DFT results

Bi₂Se₃O₁₀ (space group C2/c), indium-on-selenium substitution (4-fold site), 1 in 6 by HSE => computed maximum bandgap in the neighbourhood of the Fermi energy 3.754 eV, computed HOMO-LUMO gap 0.000 eV
ordered Cd₀.₂₅Zn₀.₇₅Te (space group Pmm2), neutral tellurium vacancy (next to 2 Cd and 2 Zn), 32-atom cell by SCAN+rVV10 => computed maximum bandgap in the neighbourhood of the Fermi energy 1.737 eV, computed HOMO-LUMO gap 1.737 eV
TlK (space group Cmce), neutral interstitial oxygen, 24-atom cell by HISS => computed maximum bandgap in the neighbourhood of the Fermi energy 0.484 eV, computed HOMO-LUMO gap 0.484 eV
Cs2IrOCl5 (space group Cmcm), neutral Ir vacancy, 36-atom cell by HSE => computed maximum bandgap in the neighbourhood of the Fermi energy 1.940 eV, computed HOMO-LUMO gap 0.071 eV, net spin magnetisation per cell 5 Bohr magnetons, maximum spin magnetic moment on a single atom 0.862 Bohr magnetons
monoclinic ZrO2 (space group P21/c) by B1WC => computed maximum bandgap in the neighbourhood of the Fermi energy 5.058 eV, computed HOMO-LUMO gap 5.058 eV; vs experimental value: band gap 5.5 eV
Ba₂OFAt (space group C2/m) by GGA-PBEsol => computed maximum bandgap in the neighbourhood of the Fermi energy 2.877 eV, computed HOMO-LUMO gap 2.877 eV
ordered Mg₀.₅Cd₀.₁₂₅Zn₀.₃₇₅O (space group P3m1) by HSE => computed maximum bandgap in the neighbourhood of the Fermi energy 2.260 eV, computed HOMO-LUMO gap 2.260 eV
PbPdTi (space group F4̄3m) by SCAN0 => computed maximum bandgap in the neighbourhood of the Fermi energy 1.373 eV, computed HOMO-LUMO gap 1.373 eV
Al₂Ga₆NP₇ (space group Pm), neutral gallium vacancy (site 2 of 6), 32-atom cell by HSE (remark: doubtful) => computed maximum bandgap in the neighbourhood of the Fermi energy 0.943 eV
TaAg₃Se₂Te₂ (space group Cmm2), neutral tantalum interstitial, 32-atom cell by EV93 (remark: doubtful) => computed maximum bandgap in the neighbourhood of the Fermi energy 0.294 eV
In2AlPSb2 (space group P3m1), neutral Al-on-In antisite (site 4 of 4), 48-atom cell by r2SCANh => computed maximum bandgap in the neighbourhood of the Fermi energy 0.257 eV, computed HOMO-LUMO gap 0.257 eV
ordered Cd₀.₂₅Hg₀.₂₅Zn₀.₅Se (space group P1) by HSE => computed maximum bandgap in the neighbourhood of the Fermi energy 1.206 eV, computed HOMO-LUMO gap 1.206 eV
GaIn₆N₇ (space group R3̄), titanium-on-indium substitution, 1 in 12 by HSE => computed maximum bandgap in the neighbourhood of the Fermi energy 1.298 eV, computed HOMO-LUMO gap 0.000 eV
InBi₂S₄Cl (space group C2/m), silicon-on-bismuth substitution, 1 in 6 by RS-DDH => computed maximum bandgap in the neighbourhood of the Fermi energy 1.445 eV, computed HOMO-LUMO gap 1.445 eV, net spin magnetisation per cell 1 Bohr magnetons, maximum spin magnetic moment on a single atom 0.272 Bohr magnetons
AlYGe₂O₇ (space group C2), neutral germanium interstitial, 33-atom cell by r2SCANh => computed maximum bandgap in the neighbourhood of the Fermi energy 3.228 eV, computed HOMO-LUMO gap 3.228 eV
Sr3Sn2O7 (space group Cmcm), As substituting for O (site 1 of 4), 1 in 28 by HISS => computed maximum bandgap in the neighbourhood of the Fermi energy 2.134 eV, computed HOMO-LUMO gap 2.134 eV, net spin magnetisation per cell 1 Bohr magnetons, maximum spin magnetic moment on a single atom 0.467 Bohr magnetons